{"formula": "K₃Nb₃O₁₂B₂", "sg": "P31m", "xc": "r²SCAN", "remark": "without LO-TO splitting", "highest optical phonon frequency at Γ [cm⁻¹]": 1325}
{"formula": "BrCl", "sg": "Cmcm", "xc": "r2SCAN+rVV10", "remark": "without LO-TO splitting", "highest optical phonon frequency at Γ [cm⁻¹]": 278}
{"formula": "Li₃ClF₆", "sg": "Cm", "xc": "HSE", "remark": "without LO-TO splitting", "highest optical phonon frequency at Γ [cm⁻¹]": 701}
{"formula": "AlBe₂LiS₄", "sg": "I4̄", "xc": "r²SCAN", "remark": "without LO-TO splitting", "highest optical phonon frequency at Γ [cm⁻¹]": 568}
{"formula": "NaAlO2", "sg": "I-42d", "xc": "r²SCAN", "remark": "without LO-TO splitting", "highest optical phonon frequency at Γ [cm⁻¹]": 811}
{"formula": "ZnHfF6", "sg": "C2/m", "xc": "r²SCAN", "remark": "without LO-TO splitting", "highest optical phonon frequency at Γ [cm⁻¹]": 663}
{"formula": "Y₂SrSi₃O₁₀", "sg": "P4/mmm", "xc": "r²SCAN", "remark": "without LO-TO splitting", "highest optical phonon frequency at Γ [cm⁻¹]": 1046}
{"formula": "orthorhombic PdS₂", "xc": "r²SCAN", "remark": "without LO-TO splitting", "highest optical phonon frequency at Γ [cm⁻¹]": 475, "measured": "PdS2 (Pbca): highest zone-centre phonon = 482 cm⁻¹ (film, 10 nm, polarized Raman)"}
{"formula": "MgGeF₆", "sg": "R3̄", "xc": "r²SCAN", "remark": "without LO-TO splitting", "highest optical phonon frequency at Γ [cm⁻¹]": 673}
{"formula": "BeAc₂BaO₅", "sg": "I4/mcm", "xc": "GGA-PBEsol", "remark": "without LO-TO splitting", "highest optical phonon frequency at Γ [cm⁻¹]": 645}
{"formula": "Tb₂Ca₃Si₃O₁₂", "sg": "Ia3̄d", "xc": "GGA-PBEsol", "remark": "without LO-TO splitting", "highest optical phonon frequency at Γ [cm⁻¹]": 953}
{"formula": "AlNaF₄", "sg": "Pnc2", "xc": "r²SCAN", "remark": "without LO-TO splitting", "highest optical phonon frequency at Γ [cm⁻¹]": 744}
{"formula": "BaHfF6", "sg": "R-3", "xc": "r²SCAN", "remark": "without LO-TO splitting", "highest optical phonon frequency at Γ [cm⁻¹]": 595}
{"formula": "ZnCuP", "sg": "F4̄3m", "xc": "HSE", "remark": "without LO-TO splitting", "highest optical phonon frequency at Γ [cm⁻¹]": 213}
{"formula": "AuNaTe", "sg": "P2₁/m", "xc": "r2SCAN+rVV10", "remark": "without LO-TO splitting", "highest optical phonon frequency at Γ [cm⁻¹]": 194}
{"formula": "Ga₅As₂PS₃", "sg": "Pmm2", "xc": "r²SCAN", "remark": "without LO-TO splitting", "highest optical phonon frequency at Γ [cm⁻¹]": 415}
{"formula": "GaHgBSe₄", "sg": "I4̄", "xc": "r2SCAN+rVV10", "remark": "without LO-TO splitting", "highest optical phonon frequency at Γ [cm⁻¹]": 575}
{"formula": "Hf₂ClF₇", "sg": "Pm", "xc": "r2SCAN+rVV10", "remark": "without LO-TO splitting", "highest optical phonon frequency at Γ [cm⁻¹]": 643}
{"formula": "Bi₂LaO₄I", "sg": "P4/mmm", "xc": "r2SCAN+rVV10", "remark": "without LO-TO splitting", "highest optical phonon frequency at Γ [cm⁻¹]": 506}
{"formula": "PO2", "sg": "Fdd2", "xc": "HSE", "remark": "without LO-TO splitting", "highest optical phonon frequency at Γ [cm⁻¹]": 1333}
{"formula": "HgPb₂O₂F₂", "sg": "C2/m", "xc": "r2SCAN+rVV10", "remark": "without LO-TO splitting", "highest optical phonon frequency at Γ [cm⁻¹]": 597}
{"formula": "Ti₂HoNaO₆", "sg": "Pmc2₁", "xc": "r²SCAN", "remark": "without LO-TO splitting", "highest optical phonon frequency at Γ [cm⁻¹]": 820}
{"formula": "CaLiN", "sg": "Pnma", "xc": "r2SCAN+rVV10", "remark": "without LO-TO splitting", "highest optical phonon frequency at Γ [cm⁻¹]": 632}
{"formula": "SnZrF₆", "sg": "P2/c", "xc": "r2SCAN+rVV10", "remark": "without LO-TO splitting", "highest optical phonon frequency at Γ [cm⁻¹]": 556}
{"formula": "Re₂WMg₂O₁₂", "sg": "Pbcn", "xc": "r²SCAN", "remark": "without LO-TO splitting", "highest optical phonon frequency at Γ [cm⁻¹]": 1042}
{"formula": "GeOsS", "sg": "Pmn21", "xc": "r²SCAN", "remark": "without LO-TO splitting", "highest optical phonon frequency at Γ [cm⁻¹]": 447}
{"formula": "GaLiKCsF₆", "sg": "F4̄3m", "xc": "r²SCAN", "remark": "without LO-TO splitting", "highest optical phonon frequency at Γ [cm⁻¹]": 493}
{"formula": "KHClF", "sg": "Ima2", "xc": "r²SCAN", "remark": "without LO-TO splitting", "highest optical phonon frequency at Γ [cm⁻¹]": 2652}
{"formula": "BeNaBO₃", "sg": "Cc", "xc": "r2SCAN+rVV10", "remark": "without LO-TO splitting", "highest optical phonon frequency at Γ [cm⁻¹]": 1383}
{"formula": "AgC₂O₂", "sg": "C2/m", "xc": "r2SCAN+rVV10", "remark": "without LO-TO splitting", "highest optical phonon frequency at Γ [cm⁻¹]": 1804}
{"formula": "TaNa₃O₄", "sg": "C2/m", "xc": "r²SCAN", "remark": "without LO-TO splitting", "highest optical phonon frequency at Γ [cm⁻¹]": 802}
{"formula": "PbGeSe₂", "sg": "R3m", "xc": "r2SCAN+rVV10", "remark": "without LO-TO splitting", "highest optical phonon frequency at Γ [cm⁻¹]": 169}